Crystal  Space group  System  Method  Remark  Result  experiment
monoclinic Tl2ThTe3 (thallium thorium telluride)  C2/m, monoclinic  (001) face  r2SCAN meta-GGA  may be polar  surface energy per unit area 0.51 J/m^2  -
orthorhombic CuIrO4 (copper iridium oxide)  Cmmm, orthorhombic  (010) face, slab: large  r2SCAN meta-GGA  -  OH adsorption energy (r2SCAN) 1.66 eV; OOH adsorption energy (r2SCAN) 4.58 eV; r²SCAN relative adsorption energy ΔΔE_ads(OH − OOH) -2.913 eV  -
monoclinic Bi5Cu4S10 (bismuth copper sulfide)  C2/m, monoclinic  -  r2SCAN meta-GGA  -  cell volume per atom 22.0 A^3/atom  volume 22.17 Å³/atom (diffraction)
scheelite-type CaZnF4  -  -  HSE06 hybrid DFT  -  cell volume per atom 13.0 A^3/atom  volume 13.00 Å³/atom (diffraction)
cubic Mo24Si7P  Im-3, cubic  -  r2SCAN meta-GGA  -  ρ_calc 9.03 g/cm3; signed distance to the hull of all other phases (positive above) 20 meV atom⁻¹; energy of cohesion 5.66 eV/atom; total density of states (TDOS) at EF 0.45 per eV per atom  -
LuAl3SiC4  P3m1  -  HSE06 hybrid DFT  -  calculated smallest direct gap 2.41 eV; calculated band gap with SOC 1.34 eV; ρ_calc 5.24 g/cm3; signed distance to the hull of all other phases (positive above) 77 meV atom⁻¹  -
orthorhombic Mn5B6 (manganese boride)  Cmmm, orthorhombic  -  r2SCAN+rVV10  -  cell volume per atom 8.2 A^3/atom  -
orthorhombic GeS2F12  Pnnm, orthorhombic  -  r2SCAN+rVV10  -  cell volume per atom 13.9 A^3/atom  -